Calculations on MnFe₅Co₂ [I4/mmm] with WC yield a density of states within about 0.2 eV of the Fermi level of 0.925 states/eV per atom, a spin polarisation near the Fermi level of 35.12 % and a largest spin moment on one atom of 2.376 μB. Calculations on Ag₃BrI₂ [Imm2] with DFT-LDA yield a volume of 30.6 Å³/atom. Calculations on Ca₂InBi₅ [I4/mmm] with PET-OMat-S (machine-learned potential) yield a volume of 30.7 Å³/atom. Calculations on RuO₂ [P4₂/mnm] with SevenNet-l3i5 (machine-learned potential) yield a formation energy of -0.99 eV/atom. In the lab, it shows a formation enthalpy of -305 kJ/mol. Calculations on C₈H₅ClN₄ [P-1] with r²SCAN+D3(BJ)-ATM yield a volume of 11.2 Å³/atom. As measured, it has a volume of 11.48 Å³/atom (187 K, diffraction). Calculations on Ta₆FeBi₂ [P-62m] (on the lattice of Ta6FeSb2) with MACE-MPA-0 (machine-learned potential) yield a shear modulus (Hill average) of 67.02 GPa, a Young's modulus (Hill average) of 183.8 GPa, an elastic constant C11 of 305.6 GPa, an elastic constant C12 of 207.9 GPa, an elastic constant C13 of 200.5 GPa and an elastic constant C33 of 311.3 GPa. Calculations on Kr [Fm-3m] with LDA+SOC yield a theoretical band gap of 6.55 eV. In the lab, Kr (solid, Fm-3m) shows a band gap of 11.61 eV. With r2SCAN meta-GGA, we obtain for ZrTa₂C₃ [I4/mmm] (+2.4% uniaxial strain along [100]) a lattice constant c of 13.55 Å, a density of 11.42 g/cm³, a mean distance to the nearest neighbour of 2.233 Å, a shortest distance from Ta to its first shell of neighbours of 2.212 Å, a longest distance from Ta to its first shell of neighbours of 2.292 Å and a mean transverse strain of -0.553 %. Calculations on Sr₂SnF₈ [C2/m] with DFT (PBEsol) yield an onset of strong absorption (10 per μm) of 6.441 eV, a reflectance at 589 nm of 4.210 %, a refractive index at 589 nm of 1.516, an extinction coefficient at 589 nm of 0.000, a refractive index at 193 nm of 1.696 and an extinction coefficient at 193 nm of 0.151. With PET-MAD-S 1.6 (machine-learned potential), we obtain for CuZr [R-3m] (remark: doubtful: it relaxed to a cell whose proportions differ from the given one's by over 8%) a formation energy of 0.18 eV/atom. With r2SCAN meta-GGA, we obtain for ordered Hf₀.₂₅Zr₀.₇₅O₂ [P1] (+0.75% biaxial strain in the (001) plane) a theoretical band gap of 4.34 eV. With MS1, we obtain for HfPdAu₆ [C2/m] (C2/m order with 50% unlike pairs) a theoretical band gap of 0.00 eV. With PET-OMat-S (machine-learned potential), we obtain for W₂MoCrN₄ [P-62m] a shear modulus (Hill average) of 192.2 GPa, a Young's modulus (Hill average) of 488.0 GPa, a highest zone-centre vibration of the computed cell of 623.5 cm⁻¹, an energy relative to the P-6m2 order of -9.848 meV/atom, a Poisson's ratio (Hill average) of 0.269 and a longitudinal speed of sound in a polycrystal of 7.057 km/s. Calculations on LiBrF₆ [R-3m] with rSCAN yield a mean electron effective mass of 2.77 m_e. With HSE06 hybrid DFT, we obtain for Ca₄MgTe₅ [R-3m] (at 3 GPa) a lattice constant a of 4.350 Å, a lattice constant c of 53.48 Å, a density of 4.675 g/cm³, a mean distance to the nearest neighbour of 3.063 Å, a shortest distance from Te to its first shell of neighbours of 2.964 Å and a longest distance from Te to its first shell of neighbours of 3.125 Å. With HSE06 hybrid DFT, we obtain for CdAl₂O₄ [P2₁/m] a theoretical band gap of 4.24 eV. With r²SCAN+rVV10, we obtain for CaSnCl₄ [C2/m] (+3.6% biaxial strain in the (100) plane) a theoretical band gap of 3.12 eV. Calculations on KLaSn₂O₆ [I-42m] with optB88-vdW yield a mean electron effective mass of 0.31 m_e. Calculations on IrMn [P4/mmm] (+0.5% biaxial strain in the (001) plane) with DFT (PBEsol) yield a strain normal to the (001) plane of -0.398 %. Calculations on GaSe₂ [P1] with HSE06 hybrid DFT yield a lattice constant a of 3.898 Å, a lattice constant b of 6.394 Å, a lattice constant c of 7.287 Å, a density of 4.663 g/cm³, a mean distance to the nearest neighbour of 2.367 Å and a shortest distance from Se to its first shell of neighbours of 2.324 Å. Calculations on CoCuP [F-43m] (on the lattice of CoCuAs) with optPBE-vdW yield a net magnetic moment of 0.21 μB/atom. With MACE-MPA-0 (machine-learned potential), we obtain for In5N4Sb [R3m] a formation energy of 0.11 eV/atom. With DFT (PBEsol), we obtain for Co5Ge3 [Cmmm] (-1.2% biaxial strain in the (010) plane) a net magnetic moment of 0.08 μB/atom. With DFT (PBEsol), we obtain for Cr₅Si [P-3m1] a theoretical band gap of 0.00 eV. Calculations on AuZnBi [Cmcm] with r²SCAN+rVV10 yield a density of states within about 0.2 eV of the Fermi level of 0.293 states/eV per atom. Calculations on LaCu₆As₂ [P4/mmm] with PET-OMAD-S (machine-learned potential) yield a lowest optical phonon at the zone centre (negative if imaginary) of 54.12 cm⁻¹. With HISS, we obtain for Sr3Ru2O7 [I4/mmm] (-2% biaxial strain in the (110) plane) a net magnetic moment of 0.33 μB/atom. With DFT (PBEsol), we obtain for HfAu₅Zn₄ [P4/mmm] (+2% biaxial strain in the (001) plane) (remark: doubtful) an energy relative to the unstrained cell of 3.455 meV/atom. With PET-MAD-S 1.6 (machine-learned potential), we obtain for In₄AlP₄Sb [Imm2] (+3% biaxial strain in the (001) plane) a volume of 26.9 Å³/atom. With PET-OMat-S+D3(BJ) (machine-learned potential), we obtain for LaAlPAs [Cm] a formation energy of -0.78 eV/atom. With r2SCAN meta-GGA, we obtain for Ti₃MoSi₄ [Pmmm] (-3% biaxial strain in the (001) plane) a longest distance from Ti to its first shell of neighbours of 2.872 Å and a strain normal to the (001) plane of 3.305 %. Calculations on AuCd₂GaS₄ [I-42m] with HSE06 hybrid DFT yield a volume of 23.4 Å³/atom.